First-principles data

- Ga2O3 (space group R-3), at 9 GPa: r2SCAN+D3(BJ) theoretical VBM–CBM gap 3.90 eV [experiment: Ga2O3 (β) at ambient pressure: band gap 4.6 eV (bulk sample, REELS)]
- Ba2NF (space group R-3m), +2.4% biaxial strain parallel to (0001): HSEsol+SOC theoretical minimum direct energy gap 1.774 eV
- TiHf2S2Se4 (space group P3m1), -4.5% biaxial strain in (0001), no Poisson relaxation: rVV10 (remark: without LO-TO splitting) highest Γ-point phonon frequency 337 cm⁻¹
- NiZnGa (space group P42/mmc): HSE06 enthalpy of formation -0.31 eV per atom
- Mo2W2ZrC5 (space group P3m1): MACE-MPA-0 (machine-learned potential) (remark: without LO-TO splitting) highest Γ-point phonon frequency 605 cm⁻¹
- K2RbCsCl4 (space group P2/m): PBEsol theoretical VBM–CBM gap 4.90 eV
- Y4Ga3Zn (space group Imm2): PET-OMAD-S (machine-learned potential) enthalpy of formation -0.32 eV per atom
- Fe6La3SiGe2 (space group C2/m): PBEsol (remark: doubtful: it relaxed to a cell whose proportions differ from the given one's by over 8%) theoretical VBM–CBM gap 0.00 eV
- Föppl-structure LiO: DSH theoretical minimum direct energy gap 7.140 eV [experiment: optical gap 3.0 eV (powder, 295 K, UV/Vis diffuse reflectance)]
- HfTiRuPtSb2 (space group Cc), +2.4% uniaxial strain along [010], other dimensions held: PBEsol (remark: without LO-TO splitting) highest Γ-point phonon frequency 244 cm⁻¹
- RuNbVTa (space group P4mm): mBEEF density of states N(E) averaged over approximately E_F ± 0.2 eV 0.657 states/eV per atom, Fermi-surface average of v_F 4.300 10⁵ m/s
- Bi3Pd2Fe2Zr4Sb (space group C2): PET-OMat-S (machine-learned potential) cell volume per atom 21.2 A^3/atom
- Ga2ZnPt3 (space group P4/mmm): HSE06 enthalpy of formation -0.69 eV per atom
- SnCuYSe2S (space group Cc), +1.2% biaxial strain parallel to (100): r2SCAN+rVV10 E(ε) − E(0) 2.031 meV per atom, average in-plane stress (σ_xx + σ_yy)/2 (tensile > 0) 1.127 GPa
- CdCN2 (space group R-3m), -1% biaxial strain parallel to (0001): r2SCAN+D3(BJ)-ATM (remark: without LO-TO splitting) highest Γ-point phonon frequency 2059 cm⁻¹
- HfSc2Te4 (space group Cmmm): HSE12 theoretical VBM–CBM gap 0.00 eV
- K2PdO3 (space group C2/m): r²SCAN crystal density 4.583 g/cc, avg. NN distance r_NN 2.228 Å, lattice constant a 5.702 Å, lattice constant b 9.881 Å, unit cell dimension c 6.300 Å, β (conventional cell) 108.2 degrees [experiment: K2PdO3 (orthorhombic): density 3.6 g/cm³ (single crystal, X-ray density, X-ray diffraction)]
- InScY2N4 (space group Cmmm), at 8 GPa: HLE17 theoretical VBM–CBM gap 1.33 eV
- AuMoHf2 (space group P4/mmm): PET-MAD-S 1.6 (machine-learned potential) B_0 139 GPa
- Cd3Zn2STe4 (space group Imm2): PBEsol enthalpy of formation -0.42 eV per atom
- Al2RbKO4 (space group I-4): LDA m_e* 0.39 m_0
- Sn3Hg5Se8 (space group R-3m): vdW-DF-cx density of states N(E) averaged over approximately E_F ± 0.4 eV 0.315 states/eV per atom
- Sn2BaGe2 (space group I4/mmm): HSE06 theoretical VBM–CBM gap 0.00 eV
- TiTa2Sb (space group P42/mmc): HSE06 (remark: without LO-TO splitting) highest Γ-point phonon frequency 304 cm⁻¹